Calculated properties

Hf3Mo2Ga3 (space group P63/mcm) by PET-OMat-S (machine-learned potential) → C44 70.18 GPa, polycrystalline Poisson's ratio ν (Hill average) 0.287, aggregate compressional wave velocity VP 4.632 km/s, transverse elastic wave velocity in the polycrystal 2.530 km/s, elastic-constant Debye temperature TD 322.5 K
SbNiO3 (space group R-3c) by MACE-MPA-0 (machine-learned potential) (remark: doubtful: it relaxed to a cell whose proportions differ from the given one's by over 8%) → C44 57.81 GPa, polycrystalline Poisson's ratio ν (Hill average) 0.331, aggregate compressional wave velocity VP 5.890 km/s, transverse elastic wave velocity in the polycrystal 2.962 km/s, elastic-constant Debye temperature TD 431.2 K
wurtzite indium mononitride by PBEsol (remark: doubtful) → C44 47.11 GPa, polycrystalline Poisson's ratio ν (Hill average) 0.326, HV (empirical estimate) 8.048 GPa, aggregate compressional wave velocity VP 5.465 km/s, transverse elastic wave velocity in the polycrystal 2.779 km/s, elastic-constant Debye temperature TD 371.9 K; vs measured: Knoop hardness = 1140 kgf/mm², or 11.18 GPa (wurtzite), Debye temperature = 660 K (298 K); InN (P63mc): C44 = 55 GPa (film, grazing-incidence inelastic x-ray scattering)
CsRbF2 (space group R-3m) by PET-MAD-S 1.6 (machine-learned potential) → C44 17.59 GPa, polycrystalline Poisson's ratio ν (Hill average) 0.301, aggregate compressional wave velocity VP 3.149 km/s, transverse elastic wave velocity in the polycrystal 1.680 km/s, elastic-constant Debye temperature TD 192.0 K
SnSi7C8 (space group P3m1) by SevenNet-l3i5 (machine-learned potential) → C44 99.34 GPa, polycrystalline Poisson's ratio ν (Hill average) 0.259, HV (empirical estimate) 17.53 GPa, aggregate compressional wave velocity VP 9.676 km/s, transverse elastic wave velocity in the polycrystal 5.517 km/s, elastic-constant Debye temperature TD 816.1 K
CuAu-ordered InGaSb2 (space group P-4m2) by MACE-MPA-0 (machine-learned potential) → C44 29.32 GPa, polycrystalline Poisson's ratio ν (Hill average) 0.298, HV (empirical estimate) 3.176 GPa, aggregate compressional wave velocity VP 3.678 km/s, transverse elastic wave velocity in the polycrystal 1.972 km/s, elastic-constant Debye temperature TD 204.7 K
InGaAlN3 (space group P3m1) by SevenNet-0 (machine-learned potential) → C44 63.28 GPa, polycrystalline Poisson's ratio ν (Hill average) 0.300, HV (empirical estimate) 11.37 GPa, aggregate compressional wave velocity VP 6.918 km/s, transverse elastic wave velocity in the polycrystal 3.700 km/s, elastic-constant Debye temperature TD 526.5 K
GaAs (gallium monoarsenide) (space group P63mc), on the lattice of InAs by PBEsol (remark: doubtful) → C44 25.80 GPa, polycrystalline Poisson's ratio ν (Hill average) 0.015, aggregate compressional wave velocity VP 3.684 km/s, transverse elastic wave velocity in the polycrystal 2.585 km/s, elastic-constant Debye temperature TD 274.3 K; vs measured: unstrained GaAs (F-43m): Poisson's ratio = 0.24, longitudinal speed of sound = 5.24 km/s, transverse speed of sound = 3.35 km/s (300 K), Debye temperature = 350 K
Li4PdCdPb2 (space group R3m) by PET-OMAD-S (machine-learned potential) → C44 14.09 GPa
Ge (space group I4/mmm) by Tersoff (force field) → C44 51.53 GPa, polycrystalline Poisson's ratio ν (Hill average) 0.245, HV (empirical estimate) 6.358 GPa, aggregate compressional wave velocity VP 4.997 km/s, transverse elastic wave velocity in the polycrystal 2.905 km/s, elastic-constant Debye temperature TD 331.9 K; vs measured: Ge (Fd-3m): Poisson's ratio = 0.278 (close to -s12/s11, cube-axis value), microindentation hardness = 800 kgf/mm² (single crystal), longitudinal speed of sound = 5.41 km/s, transverse speed of sound = 3.26 km/s; Ge (diamond, Fd-3m): Debye temperature = 360 K (mean value)
rock-salt burnt lime (space group Fm-3m) by revPBE+D3(BJ) → C44 74.20 GPa; vs measured: C44 = 80.6 GPa (lime, single crystal, 298 K)
In3GaSb4 (space group R3m) by PET-MAD-S 1.6 (machine-learned potential) → C44 20.77 GPa
B4NPAs2 (space group R3m) by PET-MAD-S 1.6 (machine-learned potential) → C44 123.0 GPa, polycrystalline Poisson's ratio ν (Hill average) 0.286, HV (empirical estimate) 12.78 GPa, aggregate compressional wave velocity VP 8.028 km/s, transverse elastic wave velocity in the polycrystal 4.394 km/s, elastic-constant Debye temperature TD 650.6 K
CsCl-type CoFe by PBEsol → C44 151.6 GPa, largest local spin magnetic moment μ_spin 2.725 μB; vs measured: ordered moment = 2.9 μB (for Fe)
Hf6TaC4N3 (space group R3m) by PET-OMat-S (machine-learned potential) → C44 179.6 GPa, polycrystalline Poisson's ratio ν (Hill average) 0.232, aggregate compressional wave velocity VP 5.942 km/s, transverse elastic wave velocity in the polycrystal 3.511 km/s, elastic-constant Debye temperature TD 505.5 K
CuAlCr2Te6 (space group R3) by MACE-MPA-0 (machine-learned potential) → C44 9.56 GPa
CoAl2 (space group P-3m1) by MEAM (force field) (remark: doubtful: it relaxed to a cell whose proportions differ from the given one's by over 8%) → C44 93.61 GPa, polycrystalline Poisson's ratio ν (Hill average) 0.294, aggregate compressional wave velocity VP 6.690 km/s, transverse elastic wave velocity in the polycrystal 3.615 km/s, elastic-constant Debye temperature TD 499.5 K
Zn4Te3Se (space group P-43m) by LDA → C44 35.89 GPa, polycrystalline Poisson's ratio ν (Hill average) 0.302, aggregate compressional wave velocity VP 4.004 km/s, transverse elastic wave velocity in the polycrystal 2.134 km/s, elastic-constant Debye temperature TD 240.5 K
In3PSb2 (space group I-4m2) by PET-MAD-S 1.6 (machine-learned potential) → C44 31.38 GPa, polycrystalline Poisson's ratio ν (Hill average) 0.294, HV (empirical estimate) 3.542 GPa, aggregate compressional wave velocity VP 3.851 km/s, transverse elastic wave velocity in the polycrystal 2.081 km/s, elastic-constant Debye temperature TD 218.7 K
Li3La (space group P4/mmm) by PET-OMAD-S (machine-learned potential) (remark: doubtful: the cell is unstable against strain in DFT) → C44 85.78 GPa, polycrystalline Poisson's ratio ν (Hill average) 0.011, aggregate compressional wave velocity VP 7.798 km/s, transverse elastic wave velocity in the polycrystal 5.484 km/s, elastic-constant Debye temperature TD 591.6 K
Cd2ZnTe3 (space group I-4m2) by Stillinger-Weber (force field) → C44 21.75 GPa, polycrystalline Poisson's ratio ν (Hill average) 0.312, aggregate compressional wave velocity VP 3.525 km/s, transverse elastic wave velocity in the polycrystal 1.844 km/s, elastic-constant Debye temperature TD 193.5 K
HgMnS2 (space group P3m1) by PBE (remark: not the ground state) → C44 13.12 GPa, largest local spin magnetic moment μ_spin 4.310 μB
Pb3SnTe4 (space group P4/mmm) by GFN1-xTB (tight binding) → C44 16.76 GPa, polycrystalline Poisson's ratio ν (Hill average) 0.278, aggregate compressional wave velocity VP 4.339 km/s, transverse elastic wave velocity in the polycrystal 2.407 km/s, elastic-constant Debye temperature TD 260.1 K
Mg3Zn2Se5 (space group I4/mmm) by PBEsol → C44 41.38 GPa, polycrystalline Poisson's ratio ν (Hill average) 0.245, aggregate compressional wave velocity VP 5.026 km/s, transverse elastic wave velocity in the polycrystal 2.921 km/s, elastic-constant Debye temperature TD 358.5 K